Simulation summary

Formula; Space group; Case; Theory; Remark; Result; measured
rutile ZnF2; P42/mnm; (110) surface, 13.3 Å film; HSE06@PBE; -; CBM depth below vacuum 4.72 eV; -
WMoS2Se2; P-6m2; substitutional Nb on the W site, 1 of 4 replaced; vdW-DF-cx; doubtful: it includes the strain energy of another functional's geometry; substitution energy E_sub -0.85 eV; -
L12 AuCu3; -; -; PBE; -; electronic DOS in a window of about ±0.4 eV centered on the Fermi energy 0.304 states/eV per atom; -
anatase HfO2(001) surface; I41/amd; 7.9 Å thin film; PW91; -; CBM depth below vacuum 2.32 eV; HfO2 (phase not stated): electron affinity 2.5 eV
NiCu2; -; (010) film, about 7 Å thick, with Ag for the outermost Cu; PBE; doubtful; "electronic DOS in a window of about ±0.2 eV centered on the Fermi energy 0.767 states/eV per atom; spin polarization near the Fermi level -21.15 %"; -
Li2SnWO6; R3; neutral W vacancy defect, simulation box of 40 atoms; PBEsol; -; maximum spin magnetic moment on a single atom 0.692 μ_B; -
pyrite-type PdSe2(010) surface; -; 12.5 Å thin film; PBE; -; electron work function 4.93 eV; PdSe2 (puckered pentagonal layered, Pbca): work function 4.88 eV (film, 20 layers, Kelvin probe force microscopy)
Ge5SiN8; R-3m; Ga substituting for Ge (4-fold site), 1 in 10; PBEsol; -; substitution energy E_sub 0.81 eV; -
Sn4As3P; Pm-3m; -; PBE+D3(BJ); -; "isotropic aggregate VP 4.391 km/s; polycrystalline shear wave velocity 2.481 km/s; θD from the mean sound velocity 287.6 K"; -
TaNbCo4; P-3m1; -; PBE; -; "a-axis length 4.767 angstrom; cell length c 7.729 angstrom"; -
InSbTe3; -; As substituting for Te (next to 3 In and 3 Sb) in a sheet, 1 in 12; PBE+D3(BJ); -; electron work function 5.00 eV; -
beta-Si3N4; -; substitutional Se on the N site (site 2 of 2), 1 of 16 replaced; PBEsol; -; "cell length c 2.956 angstrom; ⟨dNN⟩ (dopant site, 3-fold coordination) 2.261 angstrom; per-atom volume change ΔV/V0 5.114 %"; -
W2MoN3; Cm; substitutional vanadium on the Mo site, 1 of 6 replaced; r2SCAN; -; "a-axis length 7.548 angstrom; lattice parameter b 2.856 angstrom; cell length c 5.713 angstrom; ⟨dNN⟩ (dopant site, 6-fold coordination) 2.156 angstrom; per-atom volume change ΔV/V0 -0.830 %"; -
FePS3; C2/m; substitutional Cl on the S site (site 1 of 2), 16.7% Cl-doped; r2SCAN; -; "total spin magnetic moment of the cell 7 μ_B; maximum spin magnetic moment on a single atom 3.205 μ_B"; -
chalcopyrite MgSiN2; -; neutral N vacancy defect, simulation box of 32 atoms; HSEsol; -; "calculated width of the largest electronic gap close to EF 1.860 eV; calculated E_gap (HOMO-LUMO) 0.754 eV; total spin magnetic moment of the cell 0.996 μ_B; maximum spin magnetic moment on a single atom 0.133 μ_B"; undoped MgSiN2 (wurtzite-type superstructure, orthorhombic, Pna21): band gap 5.6 eV (powder, X-ray absorption and emission spectroscopy)
HfZr2N3; I4/mmm; neutral H in an interstitial position, simulation box of 30 atoms; rev-vdW-DF2; -; electronic DOS in a window of about ±0.4 eV centered on the Fermi energy 0.300 states/eV per atom; -